Lu2CN2O2 [P63/mmc]
functional: WC
effective mass of electrons: 0.66 mₑ

monoclinic Ba2CuNiO4 [C2/m], biaxially strained by -3% in the (001) plane
functional: r2SCAN
volume: 15.2 A^3/atom

orthorhombic HfZr2Pt3Zn3 [Amm2]
functional: PET-OMat-S (machine-learned potential)
aggregate shear-wave velocity V_S: 2.101 km s⁻¹
Debye temperature Θ_D from the average sound velocity: 270.1 K

tetragonal GaAl4As5 [I-4m2]
functional: PET-OMAD-S (machine-learned potential)
formation energy per atom: -0.41 eV per atom

Ba2OTe [P4/nmm], on the lattice of Sr2OTe
functional: PBEsol
remark: doubtful: two programs disagree under PBEsol; without LO-TO splitting
ω_max(Γ): 450 cm^-1

monoclinic HfZrPtSe6 [Cm]
functional: TASK
hole effective mass (harmonic mean over directions): 0.497 mₑ

perovskite potassium zinc fluoride, pressure: 5 GPa
functional: PBEsol
volume: 12.6 A^3/atom
observed: KZnF3 (Pm-3m) at ambient pressure: volume = 13.29 Å³/atom (diffraction)

tetragonal BaPt3Ga4 [P4/mmm]
functional: PBEsol
near-Fermi-level density of states (DOS, window half-width ≈ 0.2 eV): 0.469 states/eV per atom
G_VRH: 23.75 GPa
Hill Young's modulus E_H: 66.14 GPa
second-order elastic constant C11: 145.7 GPa
second-order elastic constant C12: 67.84 GPa
second-order elastic constant C13: 89.70 GPa

monoclinic Ga2Al2N3P [Cm]
functional: r2SCAN
lattice parameter a: 12.22 Å
lattice parameter b: 3.328 Å
lattice constant c: 5.744 Å
volumetric mass density: 4.237 g/cm^3
mean NN distance: 1.972 Å
∠(a, c) of the conventional cell: 116.7 deg

monoclinic RbK3Zn2As2H2 [Pm], [001] axis strained uniaxially by -1.2%
functional: GW (G0W0@PBEsol)
computed lowest direct band-gap energy E_dir: 2.684 eV

MgHg2Zn5S8 [P3m1]
functional: r2SCAN
minimum optical phonon frequency ω_min at the Γ point (imaginary modes negative): 19.82 cm^-1
κ_l,avg (300 K): 2.838 W m⁻¹ K⁻¹
lattice thermal conductivity κ_⊥ (normal to c) at room temperature: 3.733 W m⁻¹ K⁻¹
lattice thermal conductivity in the c direction at room temperature: 1.049 W m⁻¹ K⁻¹
directionally averaged lattice thermal conductivity at room temperature without isotope scattering: 2.947 W m⁻¹ K⁻¹

monoclinic TiTaC [P21/m]
functional: HSE06
computed band gap: 0.00 eV